| formula | space group | system | lab value | functional | remark | highest Γ-point phonon frequency [cm⁻¹] |
|---|---|---|---|---|---|---|
| Hf$_2$Al | P6$_3$/mmc, hexagonal | - | - | r2SCAN meta-GGA | without LO-TO splitting | 307 |
| KSeO$_2$H | P2$_1$/m, monoclinic | using the KSeO$_2$F cell parameters | - | HSE06 hybrid DFT | without LO-TO splitting | 2043 |
| BaNi$_2$P$_2$ | I4/mmm, tetragonal | (001) biaxial strain, ε = +2.4% | - | DFT (PBEsol) | without LO-TO splitting | 335 |
| ordered Mg$_{0.5}$Zn$_{0.5}$RbF$_3$ | Fm$\bar{3}$m, cubic | - | - | r2SCAN meta-GGA | without LO-TO splitting | 482 |
| Sc$_3$Se$_2$S | Immm, orthorhombic | +2% [001] uniaxial strain, lateral dimensions fixed | - | DFT (PBEsol) | without LO-TO splitting | 364 |
| Ti$_2$In | P6$_3$/mmc, hexagonal | - | - | DFT (PBEsol) | without LO-TO splitting | 275 |
| CdZnSeTe | P3m1 | -4.5% biaxial strain in the (0001) plane | - | Stillinger-Weber (force field) | without LO-TO splitting | 323 |
| Ba$_2$Cd$_3$AgGe$_4$ | C222, orthorhombic | - | - | DFT (PBEsol) | without LO-TO splitting | 214 |
| Ti$_2$Pt$_2$NiCuAl$_2$ | P$\bar{4}$m2, tetragonal | [001] axis strained uniaxially by -2% | - | MACE-MPA-0 (machine-learned potential) | without LO-TO splitting | 307 |
| ordered Cd$_{0.5}$Mg$_{0.5}$S | P4/mmm, tetragonal | - | - | DFT-LDA | without LO-TO splitting | 282 |
| VRh$_2$Pt | P4/mmm, tetragonal | - | - | PET-OMAD-S (machine-learned potential) | without LO-TO splitting | 229 |
| CN | Pnnm, orthorhombic | [010] axis strained uniaxially by -0.5% | unstrained CN (Pbca): highest zone-centre phonon = 2340 cm⁻¹ (20 K, Raman spectroscopy) | optB88-vdW | without LO-TO splitting | 1306 |
| CsMgTlF$_4$ | I4mm, tetragonal | - | - | r2SCAN+D3(BJ) | without LO-TO splitting | 482 |
| Mg$_5$Y | Cmmm, orthorhombic | - | - | DFT (PBEsol) | without LO-TO splitting | 234 |
| hexagonal-diamond Ge | P6$_3$/mmc, hexagonal | +3% shear deformation between [0001] and [11$\bar{2}$0] | unstrained Ge (4-layer polytype, P63/mmc): highest zone-centre phonon = 299 cm⁻¹ (powder, Raman) | MACE-MPA-0+D3(BJ) (machine-learned potential) | without LO-TO splitting | 285 |
| Ti$_2$TaAl$_3$ | Cmmm, orthorhombic | - | - | r2SCAN meta-GGA | without LO-TO splitting | 326 |